Calculated properties

With HSE06 with independent particles, at long wavelengths, we obtain for orthorhombic Ag2 Se1 Sn1 Te2 (Cmc2_1, orthorhombic) a static birefringence Δn (HSE06, IPA) of 0.083 and a long-wavelength refractive index (HSE06-IPA) of 3.05. With HSE, we obtain for hexagonal B1 Ca3 O3 P1 (P6_3/mmc, hexagonal) a computed Eg of 3.30 eV. With PBE0, we obtain for scheelite-type DyNbO4 (remark: 4f levels left out) a computed Eg of 6.35 eV. As measured, DyNbO4 (monoclinic fergusonite, C2/c) has a band gap of 4.9 eV (powder, 300 K, diffuse reflectance). With Boltzmann equation in r2SCAN, we obtain for orthorhombic Ge1 O16 Pb7 (Immm, orthorhombic) (remark: without scattering by electrons) a κph anisotropy ratio (max/min, 300 K, r2SCAN-BTE) of 1.17, a r2SCAN BTE phonon thermal conductivity κph in the direction of poorest heat conduction at 300 K of 5.05 W/(m·K) and a lattice thermal conductivity (κxx + κyy + κzz)/3 at 300 K (r2SCAN, BTE) of 5.58 W/(m·K). Calculations on Ta9VO25 (I-4) with r²SCAN yield a computed smallest direct gap of 3.15 eV. Calculations on BiScO4 (Cmmm) with r²SCAN yield an atomic volume of 12.9 Å3/atom. With r²SCAN, we obtain for cubic Ag4 Mg5 Pd6 Si16(210) (F-43m, cubic) a WF of 4.44 eV. With HSE, we obtain for monoclinic In1 Sb1 Se1 (C2/m, monoclinic) a computed Eg of 0.00 eV. With r2SCAN+U, we obtain for orthorhombic O4 S1 Zn1 (Cmcm, orthorhombic) a total magnetic moment per atom of 0.00 Bohr magnetons per atom. Calculations on orthorhombic In1 O4 P1 (Pnma, orthorhombic) with HSE yield a computed smallest direct gap of 5.05 eV, a bandgap calculated with spin–orbit coupling (SOC) of 4.88 eV, a density ρ of 4.64 g/cm^3 and a signed distance to the hull of all other phases (positive above) of -47 meV per atom. In experiments on In1 O4 P1 (Cmcm), the band gap is 3.8 eV. In experiments on In1 O4 P1 (orthorhombic, Cmcm), the density is 4.9 g/cm³ (298 K). Calculations on CuAlBr4 (P-42c) with DD-r2SCANH with spin-orbit coupling yield a difference between the lowest direct and fundamental band gaps (E_dir − Eg) in DD-r2SCANH of 0.09 eV. Calculations on hexagonal B1 Fe4 Gd1 (P6/mmm, hexagonal) with r2SCAN+DMFT at 600 K with a fixed double counting yield a T_vis of a 10 nm metal film from DMFT of 22 %, a computed paramagnetic-state gap in the dynamical mean-field theory calculation of optical properties of 0.0 eV, a DMFT optical spectral weight below 0.5 eV relative to band theory of 86 %, a DMFT-calculated linear absorption coefficient for 5000 nm light of 29.2 per μm, a DMFT reflectance at 5000 nm of 84 % and a DMFT solar absorptance of a flat surface of 36.1 %. With r²SCAN, we obtain for hexagonal N3 Sn1 Y4 (P6_3/mmc, hexagonal) a formation enthalpy of -1.65 eV per atom. Calculations on V2InC (P63/mmc) with r²SCAN yield a density ρ of 7.17 g/cm^3, a signed distance to the hull of all other phases (positive above) of -4 meV per atom, an E_coh per atom of 5.28 eV per atom and a density of states at the Fermi level of 0.60 per eV per atom. With r2SCAN+U, we obtain for monoclinic Co1 Cu2 O5 Si1 (P2_1, monoclinic) a formation enthalpy of -1.52 eV per atom. With r²SCAN, we obtain for monoclinic Ca1 Fe1 O6 Te1 (C2, monoclinic) a phonon mean free path at 50% cumulative lattice thermal conductivity at 300 K (BTE, r2SCAN) of 27.5 nm and a 4-phonon to total scattering rate ratio for heat-carrying modes (phonon BTE, r2SCAN, 300 K) of 3.6 %. Calculations on tetragonal As4 Cd2 Ge1 Si1 (I-4, tetragonal) with r²SCAN yield a shear modulus G of 33 GPa and a Young's modulus of 84 GPa. With HSE06, on the structure from r2SCAN, of the electrons alone, at long wavelengths, we obtain for GdScO3 (Pnma) a birefringence δ of 0.049 and an index of refraction of 2.051. Experimentally, GdScO3 (Pnma) has a refractive index of 2.17 (film, ellipsometry at 400 nm). Calculations on orthorhombic ordered Sn0.75Si0.25O2 (Immm, orthorhombic) with r²SCAN yield a density ρ of 6.46 g/cm^3, a signed distance to the hull of all other phases (positive above) of 129 meV per atom and an E_coh per atom of 5.13 eV per atom. Calculations on the (101) surface of LaCoSb2 (P4/nmm) with r²SCAN yield a WF of 4.28 eV. Calculations on hexagonal Al1 B1 F2 O3 Ra1 (P-62c, hexagonal) (temperature: 300, mass of: Ra, mass: 137.3) with Boltzmann equation in r2SCAN, with Ra's mass set to 137.3 yield an average lattice thermal conductivity at 300 K (BTE, r2SCAN) with the atomic mass of one element changed of 3.35 W/(m·K), a largest eigenvalue of κ_lat (r2SCAN, phonon BTE, T = 300 K, one element's mass altered) of 3.62 W/(m·K), a κ_lat along the lowest-conductivity axis (T = 300 K, BTE, r²SCAN, mass of one atomic species changed) of 2.82 W/(m·K), a κ_lat anisotropy ratio (max/min) at 300 K from the r2SCAN phonon BTE with mass substitution on a single element of 1.28, a r2SCAN BTE isotope-pure κph at T = 300 K, averaged over directions, with one element assigned a different mass of 3.38 W/(m·K) and a mean fractional linewidth ⟨Γ/ω⟩ at T = 300 K from the phonon BTE (r2SCAN, one element assigned a different mass) of 2.34 %. With r2SCANh, we obtain for rhombohedral K2 O8 W1 (R-3c, rhombohedral) (remark: without LO-TO splitting) a top zone-centre optical mode of 959 cm⁻¹. With r²SCAN, we obtain for Nb6SiC3 (P21/m) a shear modulus G of 105 GPa and a Young's modulus of 275 GPa. With r2SCAN+rVV10, we obtain for tetragonal Ca1 O2 Y2(105) (I4/mmm, tetragonal) a surface energy per unit area of 0.84 J m⁻².